## D022 Pt3V (space group #139)
PET-OMat-S (machine-learned potential) results
formation energy from the elements: -0.46 eV per atom
experimental value: formation enthalpy -110 kJ/mol, or -0.284 eV/atom (direct synthesis calorimetry at 1473 K)

## Co2CuNb (space group #123)
DFT-PBE results
formation energy from the elements: -0.01 eV per atom

## YPtSb (space group F-43m)
DFT-r2SCAN results
formation energy from the elements: -1.38 eV per atom

## MgCu2-type Ni2Sc
DFT-PBEsol results
formation energy from the elements: -0.53 eV per atom
experimental value: formation enthalpy -129 kJ/mol, or -0.4457 eV/atom (powder, direct synthesis calorimetry)

## ClCs4F3 (space group #221)
DFT-PBEsol results
formation energy from the elements: -2.42 eV per atom

## MgHgZnTe3 (space group P3m1)
PET-OMAD-S (machine-learned potential) results
formation energy from the elements: -0.43 eV per atom

## ordered W0.5Mo2.5Pt (space group #115)
DFT-r2SCAN results
formation energy from the elements: -0.09 eV per atom

## ordered Al0.75Ga0.25P (space group #215)
DFT (LDA) results
remark: doubtful: it includes the strain energy of another functional's geometry
formation energy from the elements: -0.55 eV per atom